DFT results

Mg,O-codoped wurtzite GaN with 2.08% of the cation sites occupied by Mg and 2.08% of the anion sites by O, fully relaxed Ga₄₇MgN₄₇O supercell, one special quasi-random structure; DFT-HSE06 (remark: not checked against measurements); lattice constant a 3.188 Å; lattice constant c 5.179 Å
vacancy-compensated Nd-doped Pca2₁ HfO₂, Nd on 6.25% of cation sites and vacancies on 1.56% of O sites, (001) film, biaxial strain ε = +2%, one quasi-random cation arrangement in a Hf₃₀Nd₂O₆₃ cell; DFT-PBEsol (remark: not checked against measurements); lattice constant a 5.359 Å; lattice constant b 5.142 Å; lattice constant c 5.021 Å
Ca₂ZrO₄ in the Ruddlesden-Popper structure, stress-free, space group Pbca, the ideal Ruddlesden-Popper cell's axes a ≤ b; DFT-PBEsol; lattice constant a 4.043 Å; lattice constant b 4.043 Å; lattice constant c 11.738 Å; volume per formula unit 95.88 Å³
anatase TiO2 with 1 Mg for Ti and 2 F for O in 16 formula units, lowest arrangement found, stress-free, space group C2, the ideal anatase cell's axes a ≤ b; DFT-PBEsol (remark: not checked against measurements); lattice constant a 3.778 Å; lattice constant b 3.778 Å; lattice constant c 9.576 Å; volume per formula unit 34.17 Å³
Nb3Si2 (space group P4/mbm); DFT-r2SCAN; lattice constant a 6.730 Å; lattice constant c 3.505 Å
Y-substituted wurtzite Al₀.₆₇Sc₀.₃₃N (16.7% cation-site substitution), (0001) film, biaxial strain ε = +3%, one quasi-random cation arrangement in an Al₂₄Sc₁₆Y₈N₄₈ cell; DFT-r2SCAN (remark: not checked against measurements); lattice constant a 3.506 Å; lattice constant c 4.801 Å
vacancy-compensated Gd-doped Pca2₁ ZrO₂, Gd on 6.25% of cation sites and vacancies on 1.56% of O sites, (001) film, biaxial strain ε = +3%, one quasi-random cation arrangement in a Zr₃₀Gd₂O₆₃ cell; DFT-PBEsol (remark: not checked against measurements); lattice constant a 5.420 Å; lattice constant b 5.229 Å; lattice constant c 5.021 Å
vacancy-compensated Ca-doped Pca2₁ HfO₂, Ca on 9.38% of cation sites and vacancies on 4.69% of O sites, fully relaxed Hf₂₉Ca₃O₆₁ supercell, one special quasi-random structure; DFT-PBEsol (remark: not checked against measurements; the polar phase is strongly distorted; a more distorted form of the stress-free polar phase is lower); lattice constant a 5.191 Å; lattice constant b 5.058 Å; lattice constant c 5.098 Å
LaAlO₃ in its perovskite form, C2/c phase, (111) film, biaxial strain of 0%, a ≤ b ≤ c in pseudocubic notation; r2SCAN+rVV10 (remark: not checked against measurements; its symmetry isn't settled); lattice constant a 3.775 Å; lattice constant b 3.784 Å; lattice constant c 3.785 Å; volume per formula unit 54.08 Å³; mean bond angle at the anions that join octahedra 171.0 degrees; largest deviation of a cell angle from 90° 0.1 degrees
rock-salt phase of Al₀.₆₇Sc₀.₃₃N containing 12.5 at.% Mg (cation basis) with a compensating N-site vacancy fraction of 4.17%, fully relaxed Al₂₆Sc₁₆Mg₆N₄₆ supercell, one special quasi-random structure; DFT (LDA) (remark: not checked against measurements); lattice constant a 4.222 Å
Sc-substituted wurtzite AlN (33.3% cation-site substitution), fully relaxed Al₃₂Sc₁₆N₄₈ supercell, one special quasi-random structure; DFT-r2SCAN; lattice constant a 3.264 Å; lattice constant c 5.015 Å
zinc blende ZnO with In on 4.17% of the cation sites and compensating vacancies on 2.08% of the cation sites, stress-free, one quasi-random Zn45In2O48 cell; r2SCAN+rVV10 (remark: not checked against measurements); lattice constant a 4.556 Å
zinc blende AlN with Ca on 33.3% of the cation sites and Ta on 16.7% of the cation sites, stress-free, one quasi-random Al24Ca16Ta8N48 cell; DFT (LDA) (remark: not checked against measurements); lattice constant a 4.680 Å
layered hexagonal polymorph of GaN (kept unbuckled) with magnesium on 12.5% of the metal sites and 4.17% of the nitrogen sites vacant for charge balance, fully relaxed Ga₄₂Mg₆N₄₆ supercell, one special quasi-random structure; DFT-r2SCAN (remark: not checked against measurements); lattice constant a 3.356 Å; lattice constant c 4.615 Å
B-substituted wurtzite AlN (8.33% cation-site substitution), (0001) film, biaxial strain ε = +1%, one quasi-random cation arrangement in an Al₄₄B₄N₄₈ cell; DFT-r2SCAN (remark: not checked against measurements); lattice constant a 3.095 Å; lattice constant c 4.884 Å
layered h-AlN (constrained flat) with 50% Sc on the cation sublattice and the dopants successively filling adjacent c-planes, unstrained Al₂₄Sc₂₄N₄₈ supercell; DFT-r2SCAN; lattice constant a 3.561 Å; lattice constant c 4.245 Å
MgCu4In (space group F-43m); DFT-r2SCAN; lattice constant a 6.986 Å; vs experiment: a = 7.059 Å (X-ray diffraction)
zinc-blende-type GaN alloyed with B at a cation fraction of 12.5%, fully relaxed Ga₄₂B₆N₄₈ supercell, one special quasi-random structure; DFT-PBEsol (remark: not checked against measurements); lattice constant a 4.386 Å
vacancy-compensated Ba-doped Pca2₁ HfO₂, Ba on 3.12% of cation sites and vacancies on 1.56% of O sites, (001) film, biaxial strain ε = -3%, one quasi-random cation arrangement in a Hf₃₁BaO₆₃ cell; DFT-PBEsol (remark: not checked against measurements); lattice constant a 5.091 Å; lattice constant b 4.870 Å; lattice constant c 5.176 Å
Lu-substituted wurtzite AlN (16.7% cation-site substitution), (0001) film, biaxial strain ε = -1%, one quasi-random cation arrangement in an Al₄₀Lu₈N₄₈ cell; DFT-PBEsol (remark: not checked against measurements); lattice constant a 3.182 Å; lattice constant c 5.093 Å
CaZn₅ (space group P6/mmm, hexagonal); DFT-r2SCAN; lattice constant a 5.3158 Å; lattice constant c 4.1746 Å; vs experiment: a = 5.39, c = 4.22 Å (D2d)
vacancy-compensated La-doped Pca2₁ HfO₂, La on 6.25% of cation sites and vacancies on 1.56% of O sites, (111) film, biaxial strain ε = +2%, one quasi-random cation arrangement in a Hf₃₀La₂O₆₃ cell; DFT-PBEsol (remark: not checked against measurements); lattice constant a 5.302 Å; lattice constant b 5.088 Å; lattice constant c 5.119 Å
LaOs₂Si₂ (space group I4/mmm, tetragonal); DFT-r2SCAN; lattice constant a 4.233 Å; lattice constant c 10.024 Å; vs experiment: a = 4.199 Å
ScNi2In (space group Fm-3m); DFT-PBEsol; lattice constant a 6.184 Å